DFT results

C2H4Sb4 (P21/c), -2% biaxial strain in the (010) plane; optB88-vdW; density of electronic states g(E) within roughly 0.4 eV on either side of the Fermi level: 0.148 states/eV per atom
C<sub>12</sub>H<sub>28</sub>NiP<sub>2</sub>Se<sub>4</sub> (P2<sub>1</sub>/c), at 1.5 GPa; rVV10; calculated direct band gap: 0.893 eV
Fe<sub>4</sub>Co<sub>3</sub>Pt (I4/mmm); r2SCAN; total magnetic moment per atom: 2.2 μ_B/atom
NiSiP<sub>2</sub> (P-4m2); r2SCAN; heat of formation: -0.3 eV/atom
HfRh (P4/mmm); TM; volume per atom: 17 Å3/atom; vs expt.: HfRh (Pm-3m): volume = 16.80 Å³/atom (diffraction)
wurtzite zinc sulphide (P6<sub>3</sub>mc), (11-20) plane strained biaxially by -3%; Stillinger-Weber (force field) (remark: without LO-TO splitting); highest Γ-point phonon frequency: 482 cm⁻¹; vs expt.: unstrained ZnS (F-43m): highest zone-centre phonon = 277 cm⁻¹ (Raman scattering at room temperature)
Ca5Au4Mg (P4/mmm), +2.4% uniaxial strain along [001]; PBEsol; volume per atom: 24 Å3/atom
Na2HgGeS4 (I-42m); HSE06; heat of formation: -0.7 eV/atom
C<sub>6</sub>H<sub>4</sub>BrNO (P2<sub>1</sub>/c), at 4 GPa; HSE06+D3; calculated direct band gap: 3.892 eV; hole eff. mass (directional harmonic avg.): 2.837 m_0
TiS2 (P63/mmc); vdW-DF-cx (remark: doubtful: it includes the strain energy of another functional's geometry); heat of formation: -1.4 eV/atom; vs expt.: TiS2 (hexagonal, P-3m1): formation enthalpy = -407.1 kJ/mol (298 K)
selenium disulfide (SeS<sub>2</sub>) (Pa-3); HSE06+D3(BJ); calculated band gap E<sub>g</sub>: 0.0 eV
ScFeSi (Pnma); PBEsol; volume per atom: 14 Å3/atom
Na<sub>2</sub>NbVS<sub>4</sub> (P-6m2); PBEsol; cell parameter a: 3.316 Å; c lattice constant: 14.07 Å; calculated density: 3.941 g/cm3; average nearest-neighbor distance ⟨d<sub>NN</sub>⟩: 2.516 Å
calcium nickel nitride (CaNiN) (P4<sub>2</sub>/mmc); PBEsol; density of electronic states g(E) within roughly 0.2 eV on either side of the Fermi level: 0.457 states/eV per atom; VRH shear modulus G: 59.61 GPa; modulus of elasticity (Hill average): 153.0 GPa; second-order elastic constant C<sub>11</sub>: 324.3 GPa; second-order elastic constant C<sub>12</sub>: 54.96 GPa; second-order elastic constant C<sub>13</sub>: 56.65 GPa
ScInAl<sub>2</sub>O<sub>6</sub> (P-3m1); LDA; volume per atom: 10 Å3/atom
KC2N2I (C2/m); DD-RSH-CAM; calculated direct band gap: 8.089 eV